{"formula": "Ba2(NO2)(OH)3", "sg": "Amm2", "xc": "the Bethe-Salpeter equation (on r2SCAN's bands)", "lowest singlet exciton binding energy from the Bethe–Salpeter equation [eV]": 3.586, "S_1–T_1 exciton energy gap [meV]": 1066.1}
{"formula": "Mg₂SiO₄", "sg": "P3̄m1", "xc": "r2SCAN", "magnetic moment [Bohr magnetons per atom]": 0.00}
{"formula": "gamma-LiAlO₂", "xc": "r2SCAN+rVV10", "density [g/cm³]": 2.66, "E_compound − E_competing phases [meV atom⁻¹]": 31, "E_coh [eV atom⁻¹]": 5.75, "observed": "density = 2.55 g/cm³ (γ)"}
{"formula": "Li₂AgBiSe₃", "sg": "R3m", "xc": "G0W0 with spin-orbit coupling", "calculated band-gap energy [eV]": 0.68}
{"formula": "Ti₃O₃N₂", "sg": "Cmcm", "xc": "HSE06", "calculated band-gap energy [eV]": 2.73}
{"formula": "Ti3Be2C2N2", "sg": "R-3m", "xc": "r2SCAN", "magnetic moment [Bohr magnetons per atom]": 0.00}
{"formula": "Sr₄Re₇O₂₈Cl", "sg": "P1", "xc": "HSE06", "calculated band-gap energy [eV]": 3.58}
{"formula": "NaZn(OH)3", "sg": "P42bc", "xc": "G0W0 from r2SCAN", "minimum direct gap from r²SCAN-based G₀W₀ [eV]": 6.76, "minimum direct gap minus fundamental gap from G0W0 on top of r2SCAN [eV]": 0.06}
{"formula": "YbAg2", "sg": "Imma", "xc": "r2SCAN", "density [g/cm³]": 9.68, "E_compound − E_competing phases [meV atom⁻¹]": -28, "E_coh [eV atom⁻¹]": 2.89, "Fermi-level density of states [per eV per atom]": 0.57}
{"formula": "RbMg2Sb2", "sg": "I4/mmm", "xc": "r2SCAN, from the optical spectrum", "intraband plasma frequency [eV]": 2.57}
{"formula": "CdZrF6", "sg": "Fm-3m", "xc": "r2SCAN", "static k value": 5.8}
{"formula": "Hg₃Ta₂O₂F₈", "sg": "P2₁/c", "xc": "r2SCAN+rVV10", "calculated E_P at the smallest direct gap [eV]": 3.91}
{"formula": "K3GeClF6", "sg": "P63mc", "xc": "r2SCAN", "calculated E_g^dir [eV]": 4.28}
{"formula": "Zn₂PtO₄", "sg": "P4₁22", "xc": "HSE06", "formation enthalpy [eV atom⁻¹]": -1.12}
{"formula": "Zr₃O₄F₄", "sg": "P6̄", "xc": "r2SCAN", "magnetic moment [Bohr magnetons per atom]": 0.00}
{"formula": "LiAlS2", "sg": "R-3m", "xc": "r2SCAN", "attenuation length at a wavelength of 30.4 nm from time-dependent DFT [nm]": 343.9, "attenuation length at a wavelength of 58.4 nm from time-dependent DFT [nm]": 18.0, "TDDFT reflectance at 30.4 nm [%]": 0.26, "TDDFT reflectance at 58.4 nm [%]": 13.0, "absorption length ratio L_abs(30.4 nm)/L_abs(58.4 nm)": 19.1}
{"formula": "BaZnSn3", "sg": "I4mm", "xc": "PBEsol", "resistivity ρ at 300 K [μΩ-cm]": 19.5}
{"formula": "KZr3C2O2", "sg": "R-3m", "case": "wavelength: 633, thickness: 10", "xc": "r2SCAN, from the optical spectrum", "intraband plasma frequency [eV]": 3.78}
{"formula": "TbHgTl5Pb", "sg": "Immm", "xc": "PBEsol", "mean atomic volume [Å³/atom]": 26.8}
{"formula": "RbSc5Te8", "sg": "C2/m", "xc": "HSE06", "calculated E_g^dir [eV]": 1.17, "calculated energy gap including spin-orbit interaction [eV]": 0.71}
{"formula": "Sm₂Ge₂O₇", "sg": "P2₁/c", "xc": "r2SCAN", "remark": "4f moments left out", "magnetic moment [Bohr magnetons per atom]": 0.00}
{"formula": "Rb₂GeO₃", "sg": "Cmc2₁", "xc": "r2SCAN", "formation enthalpy [eV atom⁻¹]": -1.87}
{"formula": "YSb₄Te₃", "sg": "Pm3̄m", "xc": "PBE", "density [g/cm³]": 6.33, "E_compound − E_competing phases [meV atom⁻¹]": 208, "E_coh [eV atom⁻¹]": 3.06, "Fermi-level density of states [per eV per atom]": 0.88}
{"formula": "Lu₂(BO₃)F₃", "sg": "R32", "xc": "HSE06", "formation enthalpy [eV atom⁻¹]": -3.64}
{"formula": "KLiZnO₂", "sg": "Pnma", "xc": "HSE06", "calculated band-gap energy [eV]": 3.86}
{"formula": "scheelite-type SmAsO₄", "xc": "PBEsol, fully quasi-harmonic", "fully quasi-harmonic average linear thermal expansivity at 300 K using the PBEsol functional [×10⁻⁶ K⁻¹]": 7.2}
{"formula": "AlBO₃", "sg": "R3̄c", "xc": "an independent-particle absorption spectrum (r2SCAN, shifted to HSE06's gap)", "threshold energy hν for an absorption coefficient of 1 per micron [eV]": 7.22, "high-frequency dielectric constant ε_∞ in the independent-particle approximation": 3.73, "independent-particle birefringence Δn in the long-wavelength limit": 0.021, "static refractive index in the independent-particle approximation": 1.93, "Δn at 589 nm (for hν < direct E_g)": 0.023, "n at 589 nm (for ħω < direct E_g)": 1.95}
{"formula": "Mg₂Pt", "sg": "P4/nmm", "xc": "r2SCAN", "formation enthalpy [eV atom⁻¹]": -0.64, "observed": "Mg2Pt (I4/mcm): formation enthalpy = -195.6 kJ/mol, or -0.6758 eV/atom (powder, 298 K, solution calorimetry in tin)"}
{"formula": "SiPCl", "sg": "Pmn2₁", "xc": "r2SCAN+D4", "calculated E_g^dir [eV]": 2.62}
{"formula": "Ag₂FeGaS₄", "sg": "I4̄", "xc": "r2SCAN+rVV10", "mean atomic volume [Å³/atom]": 21.0}
{"formula": "SbAs₃S₆", "sg": "Pc", "xc": "HSE06", "calculated band-gap energy [eV]": 2.51}
{"formula": "Ca2HfS4", "sg": "Pbam", "xc": "r2SCAN+rVV10", "mean atomic volume [Å³/atom]": 22.3}